Within r2SCAN+rVV10, Ni2In9 [P6/mmm] is found to have an E_form of -0.07 eV per atom.
A neutral vacant Cd site in cubic Cd₆PbO₈ [Fm-3m] was studied in r2SCAN, where its change in total cell magnetization due to one vacancy equals 0.00 Bohr magnetons.
Within r2SCAN, rhombohedral UDyN₂ [R-3m] is found to have a shear elastic modulus of 110 GPa and a Young's modulus of 274 GPa.
Within r2SCAN+rVV10, at 300 K with vibrations, monoclinic In₃YS₆ [P2₁/m] is found to have a r2SCAN volume at 300 K including vibrational effects of 21.70 Å³/atom.
Within r2SCAN, the monoclinic Mn₃Mg₂O₈(100) surface [C2/m] is found to have a ΔE_H* (anion site) of -0.25 eV.
Within an optimally tuned hybrid with spin-orbit coupling, tetragonal ZnCdSi₂As₄ [I-4] is found to have a calculated band gap of 1.66 eV.
the orthorhombic PdBa₂H₄(010) surface [Pnma] was studied in r2SCAN+rVV10, where its χ (semilocal DFT) equals 1.58 eV and its ionization energy (IE) calculated with a semilocal XC functional equals 3.44 eV.
Within HSE06+D3, rhombohedral In₂MgSe₂S₂ [R-3m] is found to have an E_form of -0.95 eV per atom.
Within r2SCAN, orthorhombic MoO₃ is found to have an E_form of -2.04 eV per atom. When it is measured, the formation enthalpy is -180.3 kcal/mol, or -1.955 eV/atom (orthorhombic MoO3 type, 298 K).
the tetragonal SnCu₂Lu₂(211) surface [P4/mbm] was studied in r2SCAN, where its work function equals 3.76 eV.
tetragonal GaCu₂BS₄ [I-4] was studied in the study of doping limits (r2SCAN, against HSE06's band edges), where its n-type dopability limit below the conduction-band minimum (CBM) equals 1.80 eV, its p-type pinning level E_pin − E_VBM equals -0.28 eV and its larger of the n-type and p-type doping limits equals 1.80 eV.
Within r2SCAN, tetragonal In₂Mg₂Ba [I4/mmm] is found to have an atomic volume of 29.9 Å³/atom.
Within r2SCAN, harmonic, NbMnGe [P-62m] is found to have a lowest zone-centre optical mode frequency calculated with r2SCAN (negative if imaginary) of 108 cm⁻¹, an ω_max(Γ) (r2SCAN, no LO-TO splitting) of 300 cm⁻¹, a r2SCAN frequency of the softest cell-doubling mode (imaginary shown as negative) of 75 cm⁻¹, a wavenumber of the largest imaginary mode at the r²SCAN level (written as negative, 0 if absent) of 0 cm⁻¹, a highest phonon frequency calculated with r2SCAN of 331 cm⁻¹ and an average phonon frequency (r2SCAN) of 194 cm⁻¹.
anduoite (RuAs₂) (permittivity: HSE06) was studied in an optimally tuned hybrid with spin-orbit coupling and HSE06's permittivity, where its calculated band gap equals 0.74 eV. Experimentally, it has an optical gap of 0.8 eV (300 K, direct, approximate).
Within an estimate of Ce³⁺'s light (PBEsol ΔSCF and a learned potential's force constants), orthorhombic CaHfO3 [Pnma] is found to have a predicted Stokes shift ΔS of the Ce³⁺ activator of 0.81 eV and an estimated bandwidth of each component of the Ce³⁺ emission doublet at 300 K of 352 meV.
AlB2-type NbB₂ was studied in r2SCAN, where its elongation of the equilibrium crystal habit equals 1, its flatness of the equilibrium crystal habit equals 1.04, its Wulff-shape surface energy Σγ_hkl A_hkl/ΣA_hkl equals 1.81 J/m², its formation energy E_f of 5 nm NPs equals -0.612 eV per atom, its sphericity of the equilibrium crystal shape equals 0.88 and its contribution of {0001} to the surface area of the equilibrium crystal shape (ECS) equals 0.0 %.
cubic Tc₂VTi [Fm-3m] was studied in r2SCAN, where its shear elastic modulus equals 100 GPa and its Young's modulus equals 264 GPa.
Within r2SCAN, triclinic Nb₄NiSr₂₃O₃₂ [P1] is found to have a bulk modulus of 86 GPa.
Within band alignment (HSE06, as a correction to r2SCAN+rVV10), the monoclinic VZrO₄(010) surface [P2/c] (remark: about 0.5 eV more on a face of like energy) is found to have a barrier height min(Φ_e, Φ_h) from CdTe at the HSE06 level of -0.90 eV and a HSE06 conduction band offset relative to CdTe for the most stable surface of -0.90 eV.
Within r2SCAN, a neutral vacant Fe site in orthorhombic Ir₅Fe [Cmmm] (Fe-rich growth conditions) is found to have a ΔE_f of 2.60 eV.
tetragonal Y₃Si₆N₁₁ [P4bm] was studied in r2SCAN, where its E_form equals -1.53 eV per atom.
orthorhombic AlIn₂₀Bi₁₁Se₄₈ [F222] was studied in HSEsol, where its calculated band gap equals 1.58 eV.
Within HSE06, triclinic H₁₂O₄RhHfF₁₂ [P-1] is found to have a calculated band gap of 2.51 eV.
Within derived from HSE06 and from a hydrogen-like model (on r2SCAN+rVV10's band mass), Na on Cd's site in AgCd2AlTe4 [I-42m] is found to have an energy separation between the dopant's acceptor level and the closer band edge of 0.06 eV.
Within r2SCAN, ScZr3 [P63/mmc] is found to have a shear elastic modulus of 47 GPa and a Young's modulus of 118 GPa.
Within DD-RSH-CAM with spin-orbit coupling, chalcopyrite GaCuSe₂ [I-42d] is found to have a calculated band gap of 1.79 eV. When it is measured, the band gap is 1.73 eV (chalcopyrite, low temperature).
monoclinic Ni₇Fe₅ [C2/m] was studied in r2SCAN+rVV10, where its mass density equals 8.70 g/cm^3, its E_compound − E_competing phases equals 47 meV atom⁻¹, its energy of cohesion equals 4.98 eV per atom and its N(E_F) equals 0.64 per eV per atom.
Within r2SCAN+rVV10, orthorhombic SnCuZr [Pnma] is found to have a mass density of 8.22 g/cm^3, an E_compound − E_competing phases of -28 meV atom⁻¹, an energy of cohesion of 4.99 eV per atom and a N(E_F) of 0.38 per eV per atom.
Ni4Cu3Si [I4/mmm] was studied in r2SCAN, where its atomic volume equals 10.8 Å³/atom.
Within HSE06, β-TaON is found to have a calculated E_g (direct) of 3.40 eV, a mass density of 11.01 g/cm^3 and an E_compound − E_competing phases of -38 meV atom⁻¹. Experimentally, it has a smallest direct gap of 2.67 eV (powder, optical).
Within LDA, tetragonal ZrY₄N₅ [I4/m] is found to have a shear elastic modulus of 146 GPa and a Young's modulus of 354 GPa.
cubic Ir₂Hf₃Y [Fd-3m] was studied in r2SCAN, where its magnetic moment per atom equals 0.00 μB per atom.